NiSrAs2 (space group C2/c, monoclinic), P_{As} (4-fold site), 1 of 16 replaced; PBEsol; substitutional energy -0.20 eV
Zn2AuLa8 (space group C2/m, monoclinic); PET-OMAD-S (machine-learned potential); average volume per atom 29.0 A^3/atom
Pt2AuCu (space group P63/mmc), (11-20) surface, 6.9 Å film; HSE06; computed electronic band gap 0.00 eV
Sc2NiAg (space group P4/mmm), (110) surface, 6.7 Å film; HSE06; work function φ 3.33 eV
Ni3CoNb2 (10-10) surface (space group P63/mmc, hexagonal), 12.3 Å thin film; PBEsol; net spin moment 0.11 μB/atom
ZnCd5S4Te2 (space group Pmm2, orthorhombic); HSE06; average volume per atom 27.5 A^3/atom
V2WMoTe8 (space group P3m1), Ta substituting for Mo, 1 in 4; TM (remark: doubtful: the moment doesn't fit the electron count, so bands are partly filled on this k-mesh); cell spin magnetic moment 7.249 μ_B; highest spin moment of any atom 0.989 μ_B
AlKS2 (001) surface (space group C2/c, monoclinic), 10.1 Å thin film; SevenNet-l3i5 (machine-learned potential); surface formation energy 0.45 J m-2
FeLiO3 (space group P1, triclinic), Co_{Fe} (site 2 of 2), 1 of 6 replaced; HSE06 (remark: not the ground state); computed width of the largest electronic gap close to E_F 1.584 eV; computed energy of the lowest unoccupied state relative to the highest occupied state 1.584 eV; cell spin magnetic moment 17 μ_B; highest spin moment of any atom 2.633 μ_B
CaAs2 (space group Pnma, orthorhombic); LDA (remark: doubtful: it includes the strain energy of another functional's geometry); ΔE_f -0.78 eV/atom
Ir5Co (space group P-62m), (10-10) surface, 4.0 Å film; r²SCAN (remark: not the ground state); net spin moment 0.57 μB/atom
AgP2BiS6 (space group P-1, triclinic); r²SCAN; a 6.456 Å; lattice constant b 7.348 Å; length of lattice vector c 9.812 Å; vs expt.: a = 6.383, b = 7.144, c = 9.537 Å (single crystal, 298 K, single-crystal X-ray diffraction, on the paper's own axes)
V2Al3 (space group C2/m); r²SCAN; ΔE_f -0.28 eV/atom
SnHgS (11-20) surface (space group P3m1, trigonal), 7.9 Å thin film; r²SCAN; computed electronic band gap 1.42 eV
SrBaNCl (11-20) surface (space group R3m, rhombohedral), 11.8 Å thin film; HSE06; CBM depth below vacuum 1.14 eV
GaAgSr2 (space group Amm2, orthorhombic); MACE-MPA-0 (machine-learned potential) (remark: doubtful: it relaxed to a cell whose proportions differ from the given one's by over 8%); average volume per atom 31.6 A^3/atom
AlNiPdTi (110) surface (space group F-43m, cubic), 8.5 Å thin film; HSE06; electronic density of states near the Fermi level (within about 0.2 eV) 0.441 states/eV per atom
PdHf2P2 (space group P63/mmc, hexagonal); r2SCAN+SOC (remark: doubtful: it includes the strain energy of another functional's geometry); ΔE_f -1.13 eV/atom
ZrYB4 (space group P6/mmm, hexagonal), Zr_{Y}^{×}, 24-atom simulation cell, with respect to the elemental phases; PBEsol; E_form -1.14 eV
Hg2SnCs2Te4 (space group P-1, triclinic), Hg_{Sn}^{×}, 36-atom simulation cell, with respect to the elemental phases; HSE06 (remark: doubtful: it includes the strain energy of another functional's geometry); E_form 0.42 eV
TaZr2HfN4 (space group P3m1, trigonal), Va_{Ta}^{×}, 32-atom simulation cell, with respect to the elemental phases; r²SCAN; E_form 2.60 eV
SnCu2P2 (11-20) surface (space group P-3m1, trigonal), 3.8 Å thin film; PBEsol; work function φ 4.34 eV
GaNi2Ti2 (101) surface (space group P4/mbm, tetragonal), 9.6 Å thin film; LDA; electronic density of states near the Fermi level (within about 0.2 eV) 0.802 states/eV per atom
Sn2AlTi5 (100) surface (space group I4/mcm, tetragonal), 10.5 Å thin film; LDA; electronic density of states near the Fermi level (within about 0.2 eV) 1.455 states/eV per atom
SnGa2ZnSr (100) surface (space group Imm2, orthorhombic), 8.9 Å thin film; HISS (remark: doubtful); electronic density of states near the Fermi level (within about 0.2 eV) 0.289 states/eV per atom
VCs2F4 (space group I4/mmm, tetragonal), Cl_{F} (next to 1 V), 1 of 20 replaced; HSE06 (remark: not the ground state); computed width of the largest electronic gap close to E_F 3.153 eV; computed energy of the lowest unoccupied state relative to the highest occupied state 3.153 eV; cell spin magnetic moment 15 μ_B; highest spin moment of any atom 2.437 μ_B
LaPdGa2Si (space group C2), Ni substituting for Si, 1 in 5; r2SCAN+rVV10; electronic density of states near the Fermi level (within about 0.4 eV) 0.374 states/eV per atom
Be2Zn3SSe4 (space group I-4m2); PBEsol; electron band mass 0.18 m_0
Mo2S2SeTe (space group Cm, monoclinic); rMGGAC; electron band mass 0.63 m_0
Ti2TaSb (space group P42/mmc), neutral Sb vacancy, 32-atom cell, from the pure elements; HSE06 (remark: doubtful: it includes the strain energy of another functional's geometry); E_form 5.09 eV
Al4NiCo15Sc4 (space group R3m, rhombohedral); r²SCAN; a 9.500 Å; length of lattice vector c 11.90 Å
Rh5Pt4 (space group I4/mmm), (001) surface, 3.8 Å film; r²SCAN; work function φ 5.50 eV